crystal; symmetry; case; method; remark; calculated bandgap energy [eV]; measured
Al3 Co8 Mg4 Si1; Pm-3m; fixed Mg4Rh8Al3Si cell; OFR2; -; 0.00; -
C2H6Br5SeTa; Cmc21; at 2 GPa; HSE06+D3(BJ); -; 2.73; -
Cs4Ag2PAs; Amm2; -; r²SCAN; -; 1.25; -
Ag2 S3 Se1 Sn1 Sr1; P1; -; optPBE-vdW; doubtful: the gap is so narrow that the bands may be crossed or inverted; 0.11; -
r-BN; R3m; at 4.5 GPa; r²SCAN+rVV10; -; 4.41; BN (3-layer polytype, R3m) at ambient pressure: optical gap = 5.95 eV (8 K, micro-photoluminescence)
γ-TeO2; -; +6.75% shear deformation between [010] and [100]; DD-r²SCANH; -; 4.94; unstrained TeO2 (amorphous): optical gap = 3.37 eV
Cs2MoF5; P4/mmm; -; HSE; -; 3.96; -
C4H5N3O2; P1; at 3 GPa; HSE12; -; 3.37; -
K2AgRhCl6; Fm-3m; -; LDA; -; 0.37; -
O4 Sn1 Zr1; Pmm2; -; LAK; -; 3.18; -
S2 Sc2 Se1; Immm; +4.5% shear deformation between [001] and [100]; DD-RSH-CAM; -; 2.41; -
Rb2CuCrI6; P-3m1; -; HSE; -; 1.38; -
Cd1 Li4 N2; C2/m; (0001) biaxial strain, ε = -2.4%; HSE; -; 1.31; -
CaLaMg4Cu4; P-1; -; HSE12s; -; 0.00; -
Hf3 N2 Ti1; Amm2; (001) biaxial strain, ε = -1%; HSE; -; 0.00; -
As2 Sn1 Zn1; Fdd2; -; HSE; -; 0.74; As2 Sn1 Zn1 (chalcopyrite, I-42d): band gap = 0.73 eV (300 K)
Hf1 S5 Te1 Zr2; P1; (001) biaxial strain, ε = -1%; HSE06+D3; -; 1.23; -
CaAl2As2; R-3m; -; CAM-B3LYP; -; 3.42; -
As1 Ba2 H1; P4/nmm; -; evGW0@r²SCAN; -; 1.36; -
Ga1 N6 Sc2 Y3; Pmm2; -; r²SCAN; -; 0.78; -
O6 Sr1 Ta1 Y1 Zn1; F-43m; -; HSE; -; 4.22; -
Al4 Ca2 Ga3 Pd1; P-4m2; -; HSE; -; 0.00; -
Ba1 Cu1 Mg1; P4/nmm; fixed BaMgAu cell; LDA; -; 0.00; -
O5 Sc2 Sr2; P4/mmm; -; DD-RSH-CAM; -; 4.73; -
Ca2 Ge3 Mg1 Pt4; P-4m2; (110) biaxial strain, ε = -2%; HISS; -; 0.00; -
Co2 Ga3 Zr3; P-62m; -; HSE; -; 0.00; -
Nb7Ru; Im-3m; +4.5% uniaxial strain along [001], other dimensions held; r²SCAN; -; 0.00; -
In4Ga2P5As; P3m1; +1.5% uniaxial strain along [1-100]; HSE; -; 0.83; -
S1 Se1 Si1; P21/c; uniaxially strained by +2% along [001], zero transverse strain; LDA; -; 2.35; -
Ta7Pt6; R-3m; -; vdW-DF3-opt1; -; 0.00; -
Sr2ZrPbO6; I4/m; on the lattice of Sr2ZrRuO6; HSE; -; 4.57; -
Co2 Mn1 Ti8 W1; C2/m; -; HSE; -; 0.00; -